Simulation summary

HSE06 run on HgNa₂S₄Si [I4̄2m] finished: enthalpy of formation = -0.9 eV per atom
OFR2 run on NbPt₂Rh₂VZn₂ [C222] finished: enthalpy of formation = -0.5 eV per atom
r²SCAN run on O₃PSc [R3m] finished: ε_∞ (isotropic average) = 3.541, zero-frequency electronic refractive index (directional average) = 1.882, extraordinary minus ordinary refractive index = -0.131
DD-RSH-CAM run on BrClF₂RbSc [I4/mmm] finished: theoretical E_g = 8.4 eV
r²SCAN run on Si [Ia-3], at 8 GPa finished: average volume per atom = 17 Å3/atom; vs experimental value: Si (Ia-3) at ambient pressure: volume 18.26 Å³/atom (diffraction)
AM05 run on Pb₄S₂SeTe [I4̄m2], under an applied pressure of 1.5 GPa finished: theoretical E_g = 0.0 eV
LAK run on AlAs₂Ga₂InN₂ [Pm] finished: theoretical E_g = 0.0 eV
GGA-PBEsol run on Br₂Cs₂ORb₂ [I4/mmm] finished: theoretical min. direct gap = 0.344 eV
PET-OMAD-S (machine-learned potential) run on LaVO4 [I41/a], started as C2/c finished: lowest optical phonon frequency at Γ (imaginary shown as negative) = 56.04 cm⁻¹
HSEsol run on fluorite-type In₂Pt, shear strain of +1.5% between the [110] and [001] directions finished: density of states within about 0.2 eV of the Fermi energy = 0.323 states/eV per atom, average Fermi velocity = 13.43 10⁵ m/s, E_strain = 0.635 meV atom⁻¹, σ_shear = 0.737 GPa
GGA-PBEsol run on CoMgRuSi [F4̄3m], lattice parameters set to MgRuRhSi values finished: magnetic moment per atom = 0.0 μB per atom
LDA run on BaCa₂O₂SrTe₂ [P3m1] finished: electron effective mass m* = 0.34 m0
PET-OMAD-S (machine-learned potential) run on HgS₂Zn [P3m1] finished: enthalpy of formation = -0.5 eV per atom
r²SCAN run on InGa3N3As [Cm], +3% biaxial strain in the (010) plane finished: theoretical E_g = 0.0 eV
r²SCAN run on Mo2NbIr [P42/mmc] finished: enthalpy of formation = -0.2 eV per atom
r²SCAN run on HgPb₃SeTe₃ [Amm2] finished: average volume per atom = 34 Å3/atom
SevenNet-l3i5 (machine-learned potential) run on PVZr [I4/mmm] finished: shear modulus (VRH average) = 72.48 GPa, Hill-averaged Young's modulus = 191.8 GPa, C11 = 247.8 GPa, C12 = 145.2 GPa, C13 = 136.6 GPa, C33 = 302.2 GPa
GGA-PBEsol run on CaN6 [P21/m] finished: ε_∞ (isotropic average) = 3.177, zero-frequency electronic refractive index (directional average) = 1.782
PET-OMAD-S (machine-learned potential) run on Pd₂Ta [I4/mmm] (remark: without LO-TO splitting) finished: highest optical phonon frequency at Γ = 215 cm⁻¹
r²SCAN run on half-Heusler MgPdSb [F-43m] finished: e-ph coupling constant = 0.354, electronic mean free path at T = 300 K = 11.65 nm
HSE06 run on TiPt6Pd [P4/mmm], +2% biaxial strain in the (001) plane finished: average volume per atom = 15 Å3/atom
r²SCAN run on As₄Ba₃Mg₂Sr [Cm] finished: m_h* (harmonic average over directions) = 0.489 m0, highest zone-center phonon frequency of the computed cell = 264.2 cm⁻¹, enthalpy of mixing ΔH_mix from the Cmc21 end members Ba₂MgAs₂ and Sr₂MgAs₂ = -7.943 meV atom⁻¹
MACE-MPA-0 (machine-learned potential) run on YNb2Ni2 [I4/mmm] finished: C11 = 119.5 GPa, C12 = 132.1 GPa, C13 = 108.9 GPa, C33 = 177.6 GPa, C44 = 39.74 GPa
HSEsol run on HfAuAl [P63/mmc] (remark: doubtful: it includes the strain energy of another functional's geometry) finished: energy relative to the F4̄3m phase = 2.15 meV atom⁻¹